Ta3Si in I4/mmm
functional: hybrid DFT (HSE06)
remark: doubtful
⟨v<sub>F</sub>⟩: 4.085 10⁵ m/s

LaRhAs in I41md, -2.25% biaxial strain in the (001) plane, other dimensions held
functional: DFT-PBEsol
electronic DOS in a window of about ±0.2 eV centered on the Fermi energy: 0.533 states/eV per atom
strain energy: 16.35 meV/atom
average in-plane stress (σ<sub>xx</sub> + σ<sub>yy</sub>)/2 (tensile > 0): -5.788 GPa

YAgSeS in P3m1, (0001)-plane biaxial strain: -0.5%
functional: DFT-PBEsol
strain energy: 0.394 meV/atom
average in-plane stress (σ<sub>xx</sub> + σ<sub>yy</sub>)/2 (tensile > 0): -0.535 GPa

ZrIrRhIn in I-4m2
functional: hybrid DFT (HSE06)
min. optical phonon freq. at Γ (imag. as negative): 136.0 1/cm

TaSi<sub>2</sub> in Cmcm
functional: DFT (r2SCAN)
formation enthalpy: -0.25 eV/atom
measured: TaSi2 (C40, P6222): formation enthalpy -28 kcal/mol, or -0.405 eV/atom

Zr<sub>3</sub>GeO<sub>8</sub> in I-42m, strained +0.75% in shear between [001] and [110]
functional: DFT (r2SCAN)
min. optical phonon freq. at Γ (imag. as negative): 133.5 1/cm
average high-frequency dielectric constant: 4.784
zero-frequency electronic refractive index (directional average): 2.187

MoRuP in P-62m
functional: AM05
remark: doubtful: the average over energy may be far from the value at the Fermi level itself, and can even change the other way
electronic DOS in a window of about ±0.2 eV centered on the Fermi energy: 0.914 states/eV per atom

La<sub>2</sub>RuCuZn<sub>4</sub> in Amm2
functional: PET-MAD-S 1.6 (machine-learned potential)
remark: without LO-TO splitting
highest-frequency Γ mode without LO–TO splitting: 176 1/cm

Ca<sub>3</sub>PCl<sub>3</sub> in Pm, in the unit cell of Cd<sub>3</sub>PCl<sub>3</sub>
functional: DFT (r2SCAN)
average distance from each atom to its closest neighbor: 2.631 angstrom
avg. NN distance at the Ca site (4 neighbors): 2.656 angstrom

VIrRh in P6<sub>3</sub>/mmc
functional: DFT-PBEsol
formation enthalpy: -0.40 eV/atom

LuInNb2O8 in Cm
functional: SevenNet-l3i5 (machine-learned potential)
remark: without LO-TO splitting
highest-frequency Γ mode without LO–TO splitting: 871 1/cm

TiPtNiAl in F-43m
functional: hybrid DFT (HSE06)
computed band gap: 0.00 eV

CuZn2Al in I-4m2
functional: DFT (r2SCAN)
ρ(300 K): 6.0 uOhm cm

CaPtCuGe2 in I-4m2
functional: MS-PBEl
atomic volume: 18.3 Å3/atom

ScTi<sub>2</sub>Nb<sub>3</sub>Mo<sub>3</sub>Ga<sub>3</sub> in Cmm2
functional: PET-OMAD-S (machine-learned potential)
bulk modulus: 148 GPa

ZrSi<sub>3</sub>CGe<sub>3</sub> in R3m
functional: DFT-PBEsol
remark: without LO-TO splitting
highest-frequency Γ mode without LO–TO splitting: 694 1/cm

CaPd<sub>5</sub>Si in P4/mmm
functional: SevenNet-l3i5 (machine-learned potential)
remark: without LO-TO splitting
highest-frequency Γ mode without LO–TO splitting: 344 1/cm

gray As in R-3m
functional: rVV10
remark: without LO-TO splitting
highest-frequency Γ mode without LO–TO splitting: 246 1/cm
measured: highest zone-centre phonon 257 cm⁻¹ (A7, A1g mode, approximate, Raman spectroscopy)

MoVCu<sub>2</sub>Ge<sub>4</sub> in P4mm
functional: DFT (r2SCAN)
electronic DOS in a window of about ±0.2 eV centered on the Fermi energy: 0.366 states/eV per atom

MnCr<sub>2</sub>S<sub>4</sub> in P-1
functional: AM05
largest local spin magnetic moment μ<sub>spin</sub>: 3.696 μ_B
measured: MnCr2S4 (Fd-3m): ordered moment 4.7 μB (for Mn, at 4.2 K, by neutron diffraction)

VW<sub>3</sub>CN<sub>3</sub> in P-6m2
functional: SCAN
electronic DOS in a window of about ±0.2 eV centered on the Fermi energy: 0.423 states/eV per atom

Ga<sub>3</sub>AlPAs<sub>3</sub> in P3m1, (0001)-plane biaxial strain: +2%
functional: r2SCAN+D4
strain energy: 9.879 meV/atom
average in-plane stress (σ<sub>xx</sub> + σ<sub>yy</sub>)/2 (tensile > 0): 3.485 GPa

Cs<sub>2</sub>PdF<sub>6</sub> in P-3m1, at p = 5 GPa
functional: DFT (LDA)
atomic volume: 14.6 Å3/atom
measured: Cs2PdF6 (Fm-3m) at ambient pressure: volume 20.25 Å³/atom (diffraction)

chalcopyrite CuBS<sub>2</sub>
functional: CAM-B3LYP
computed band gap: 5.75 eV
measured: optical gap 3.61 eV (at an unstated temperature, by diffuse reflectance, on a powder)

ordered In<sub>0.5</sub>Al<sub>0.5</sub>P in I-42d, (001)-plane biaxial strain: +1.5%
functional: hybrid DFT (HSE06)
min. optical phonon freq. at Γ (imag. as negative): 88.50 1/cm

Cs2SnCl2I2 in I4/mmm, +1.6% biaxial strain in the (100) plane
functional: HISS+SOC
atomic volume: 44.2 Å3/atom

Y2Fe4SnSi3 in Amm2
functional: DFT (r2SCAN)
min. optical phonon freq. at Γ (imag. as negative): 107.5 1/cm

IrAl2 in Immm
functional: rev-vdW-DF2
formation enthalpy: -0.76 eV/atom

PbHgSTe in Pmm2
functional: DFT (LDA)
harmonic mean of the directional hole effective masses: 0.696 mₑ

fluorite CdF<sub>2</sub>
functional: RPA@r2SCAN
formation enthalpy: -2.37 eV/atom
measured: formation enthalpy -700.4 kJ/mol, or -2.42 eV/atom (298 K, fluorine bomb calorimetry)

CsCP in R3m
functional: PET-OMat-S (machine-learned potential)
bulk modulus: 7 GPa

orthorhombic VIr, uniaxial strain ∥ [010]: -2.4%
functional: DFT-PBEsol
atomic volume: 13.3 Å3/atom
measured: unstrained VIr (Cmmm): volume 13.67 Å³/atom (diffraction)